According to SevenNet-l3i5 (machine-learned potential), Ga2InBAs4 (space group Pm) (+3.6% biaxial strain in the (001) plane) has a volume of 23 Å³ per atom.
According to GGA-PBE, TaSiCSn (space group Pmm2) (under uniaxial strain of -1% in the [001] direction) has a density of states within about 0.2 eV of the Fermi level of 0.639 states/eV per atom.
At the rSCAN level, Ag2Ni3Sn2 (space group C2/m) (-1.5% uniaxial strain along [010]) shows a density of states within about 0.2 eV of the Fermi level of 0.558 states/eV per atom, an energy relative to the unstrained cell of 0.787 meV/atom and a uniaxial stress, positive in tension of -1.060 GPa.
According to GGA-PBEsol, Ca2SbTaO6 (space group I4/m) has a formation energy of -2.5 eV per atom.
At the MACE-MPA-0 (machine-learned potential) level, LuGaSb (space group Imma) (remark: doubtful: it relaxed to a cell whose proportions differ from the given one's by over 8%) shows a volume of 26 Å³ per atom.
At the r2SCAN meta-GGA level, the strontium zirconium titanium oxide Sr2ZrTiO6 (space group I4/m) ([110] axis strained by -2.25%, remaining dimensions unchanged) shows a computed smallest direct gap of 3.205 eV.
At the GGA-PBEsol level, the silver thorium nitride Ag2ThN2 (space group P-3) (at 6 GPa) shows a hole mass (harmonic mean over directions) of 1.091 m_e.
At the r2SCAN+D3(BJ) level, a free-standing 2D crystal of S3Br shows an electron affinity of 5.1 eV.
According to PET-OMat-S (machine-learned potential), TiTaGeSi3 (space group C222) (remark: without LO-TO splitting) has a highest zone-center phonon frequency of 392 cm⁻¹.
According to PET-OMat-S (machine-learned potential), the hafnium zirconium nitride Hf3Zr4N7 (space group C2/m) has a shear modulus (Hill average) of 131.7 GPa, a Young's modulus (Hill average) of 334.6 GPa, a Poisson's ratio (Hill average) of 0.271, a longitudinal speed of sound in a polycrystal of 6.494 km/s, a transverse speed of sound in a polycrystal of 3.642 km/s and an elastic Debye temperature of 528.2 K.
According to rigid-ion Morse (force field), the barium titanium tin oxide Ba3Ti2SnO9 (space group Cmm2) (under uniaxial strain of +2.4% in the [010] direction) (remark: doubtful) has a volume of 13 Å³ per atom.
At the GLLB-SC level, the zirconium hafnium selenide ZrHfSe4 (space group Pmmn) shows a computed band gap of 0.9 eV.
According to AM05, the yttrium aluminum oxide YAlO3 (space group R-3c) (remark: doubtful: it includes the strain energy of another functional's geometry) has a formation energy of -3.3 eV per atom. Experimentally, YAlO3 (perovskite, Pnma) has a formation enthalpy of -3.7589 eV/atom (298 K).
At the GGA-PBE level, the vanadium sulfide V2S5 (space group I4/mmm) shows a volume of 29 Å³ per atom.
At the EAM (force field) level, FePtPdNi (space group P2/m) shows a volume of 13 Å³ per atom.
At the GGA-PBEsol level, Pd (space group Fm-3m) shows a transverse speed of sound in a polycrystal of 2.089 km/s and an elastic Debye temperature of 287.9 K. When Pd (Fm-3m) is measured, the transverse speed of sound is 2.005 km/s (cubic, 0 K) and the Debye temperature is 275 K (from elastic constants, elastic constants extrapolated to 0 K).